Simulation summary

r²SCAN+rVV10 shifted to the HSE06 gap gives HfS$_{3}$ (Cmcm) a refractive index extrapolated to infinite wavelength of 2.67, an electronic dielectric constant of 7.11, a n at 589 nm of 2.87, a long-wavelength Δn of 0.285, a birefringence value (Δn) at λ = 589 nm of 0.336 and a direct absorption onset at α = 1 μm⁻¹ of 2.39 eV.

r²SCAN+U shifted to the HSE06 gap predicts that RbNa2Mn3(P2O7)2Cl (C2/c) has a refractive index extrapolated to infinite wavelength of 1.64, an electronic dielectric constant of 2.69, a n at 589 nm of 1.65, a long-wavelength Δn of 0.029, a birefringence value (Δn) at λ = 589 nm of 0.031 and an Abbe no. of 62.

r²SCAN+U shifted to the HSE06 gap predicts that CrVO4-type TiPO4 (Cmcm) has a refractive index extrapolated to infinite wavelength of 1.81, an electronic dielectric constant of 3.29, a n at 589 nm of 1.85, a long-wavelength Δn of 0.124, a birefringence value (Δn) at λ = 589 nm of 0.136 and an Abbe no. of 35.

r²SCAN+U+rVV10 shifted to the HSE06 gap gives Cl$_{5}$HgMo (P$\bar{1}$) a refractive index extrapolated to infinite wavelength of 1.97, an electronic dielectric constant of 3.87, a n at 589 nm of 2.04, a long-wavelength Δn of 0.249, a birefringence value (Δn) at λ = 589 nm of 0.289 and an Abbe no. of 17.

r²SCAN+rVV10 shifted to the HSE06 gap gives Rb$_{2}$Se$_{4}$SrZr (P2/m) a refractive index extrapolated to infinite wavelength of 2.39, an electronic dielectric constant of 5.72, a n at 589 nm of 2.67, a long-wavelength Δn of 0.209, a birefringence value (Δn) at λ = 589 nm of 0.346 and a direct absorption onset at α = 1 μm⁻¹ of 1.84 eV.

r²SCAN+rVV10 shifted to the HSE06 gap predicts that C9H6CoN8O2 (C2) has a refractive index extrapolated to infinite wavelength of 1.84, an electronic dielectric constant of 3.40, a n at 589 nm of 1.90, a long-wavelength Δn of 0.391, a birefringence value (Δn) at λ = 589 nm of 0.408 and an Abbe no. of 20.

r²SCAN+rVV10 shifted to the HSE06 gap predicts that Na$_{2}$Se$_{2}$ (P$\bar{6}$2m) has a refractive index extrapolated to infinite wavelength of 2.16, an electronic dielectric constant of 4.66, a n at 589 nm of 2.31, a long-wavelength Δn of 0.810, a birefringence value (Δn) at λ = 589 nm of 1.072 and a direct absorption onset at α = 1 μm⁻¹ of 3.58 eV.

r²SCAN shifted to the HSE06 gap gives Ba$_{4}$O$_{10}$Ru$_{3}$ (Cmce) a refractive index extrapolated to infinite wavelength of 2.82, an electronic dielectric constant of 7.98, a n at 589 nm of 2.17, a long-wavelength Δn of 0.581, a birefringence value (Δn) at λ = 589 nm of 0.707 and a direct absorption onset at α = 1 μm⁻¹ of 1.59 eV.

r²SCAN+rVV10 shifted to the HSE06 gap gives C10H7FN2O2 (P21) a refractive index extrapolated to infinite wavelength of 1.90, an electronic dielectric constant of 3.60, a n at 589 nm of 2.04, a long-wavelength Δn of 0.685, a birefringence value (Δn) at λ = 589 nm of 0.916 and an Abbe no. of 6.4.

r²SCAN+rVV10 shifted to the HSE06 gap predicts that C6H4N10S2Zn (C2/c) has a refractive index extrapolated to infinite wavelength of 1.88, an electronic dielectric constant of 3.54, a n at 589 nm of 1.97, a long-wavelength Δn of 0.379, a birefringence value (Δn) at λ = 589 nm of 0.373 and a direct absorption onset at α = 1 μm⁻¹ of 2.62 eV.

r²SCAN+rVV10 shifted to the HSE06 gap predicts that I$_{12}$MnTb$_{7}$ (R$\bar{3}$) has a refractive index extrapolated to infinite wavelength of 2.73, an electronic dielectric constant of 7.45, a n at 589 nm of 2.42, a long-wavelength Δn of 0.198, a birefringence value (Δn) at λ = 589 nm of 0.194 and a direct absorption onset at α = 1 μm⁻¹ of 0.78 eV.

r²SCAN shifted to the HSE06 gap gives GeLiNbO$_{5}$ (Pnma) a refractive index extrapolated to infinite wavelength of 1.91, an electronic dielectric constant of 3.64, a n at 589 nm of 1.94, a long-wavelength Δn of 0.068, a birefringence value (Δn) at λ = 589 nm of 0.073 and an Abbe no. of 34. Experiment gives it an electronic permittivity of 4.79 (single crystal, along b, polarized IR reflectance).